LDA gives CsMg4Bi3 (space group P4/mmm) a volume of 31.7 Å³ per atom.
r²SCAN gives Al2Se5 (space group I4/m) a density of 4.217 g/cm³, a mean distance to the nearest neighbour of 2.453 Å, a lattice constant a of 7.430 Å, a lattice constant c of 6.403 Å and a mean distance from Al to its 4 nearest neighbours of 2.416 Å.
PET-OMAD-S (machine-learned potential) predicts that rhombohedral Sc3Sb2 (space group R-3m, no. 166) (lattice parameters set to Sc3Bi2 values) has a lowest optical phonon at the zone centre (negative if imaginary) of 56.46 cm⁻¹.
SevenNet-l3i5 (machine-learned potential) gives monoclinic Ta2Y2La3O12 (space group Cm, no. 8) a transverse speed of sound in a polycrystal of 2.856 km/s and an elastic Debye temperature of 386.8 K.
PET-MAD-S 1.6 (machine-learned potential) gives MgZr3 (space group I4/mmm) (-0.75% biaxial strain in the (001) plane) a lowest optical phonon at the zone centre (negative if imaginary) of 74.23 cm⁻¹.
GGA-PBEsol predicts that orthorhombic BiIrTe (space group Pca2_1, no. 29) has an elastic Debye temperature of 275.1 K.
HSEsol gives cubic IrMo3 (space group Pm-3n, no. 223) (P = 7.5 GPa) a calculated band gap of 0.00 eV. When IrMo3 (Pm-3n) at ambient pressure is measured, the band gap is 0 eV (a metal, no gap).
GGA-PBEsol gives orthorhombic HgCu2GeS2Te2 (space group Fmm2, no. 42) a volume of 23.5 Å³ per atom.
SOGGA predicts that rutile vanadium dioxide (space group P4_2/mnm, no. 136) (lattice parameters set to CrO2 values) has a density of states within about 0.2 eV of the Fermi level of 0.508 states/eV per atom, a spin polarisation near the Fermi level of 92.31 % and a largest spin moment on one atom of 1.022 μB.
GGA-PBEsol predicts that D019 InTi3 has a volume of 17.5 Å³ per atom.
GGA-PBEsol gives tetragonal CuPd2 (space group I4/mmm, no. 139) a lowest optical phonon at the zone centre (negative if imaginary) of 129.3 cm⁻¹, a resistivity from phonons at 300 K (in the basal plane) of 5.819 μΩ cm, a resistivity from phonons at 300 K (along c) of 6.673 μΩ cm, an electron-phonon coupling constant λ of 0.200 and an electrons' mean free path at 300 K of 17.14 nm.
rev-vdW-DF2 predicts that orthorhombic Sn4AuPtMg2Ba4 (space group Imm2, no. 44) (remark: doubtful: it includes the strain energy of another functional's geometry) has a formation energy of -0.59 eV per atom.
GGA-PBEsol predicts that HgZn2Se3 (space group Cc) has a mean electron effective mass of 0.04 electron masses.
GGA-PBEsol gives 2H-silicon carbide (space group P6_3mc, no. 186) (-4.5% [0001] uniaxial strain, lateral dimensions fixed) an energy relative to the unstrained cell of 37.94 meV/atom and a uniaxial stress, positive in tension of -26.34 GPa.
GGA-PBEsol predicts that hexagonal PdZrSi (space group P-62m, no. 189) has a volume of 16.1 Å³ per atom.
GGA-PBEsol predicts that hexagonal CuGdO2 (space group P6_3/mmc, no. 194) (-3% biaxial strain parallel to (0001), zero out-of-plane strain) has a mean distance to the nearest neighbour of 1.897 Å, a shortest distance from O to its first shell of neighbours of 1.775 Å and a longest distance from O to its first shell of neighbours of 1.775 Å.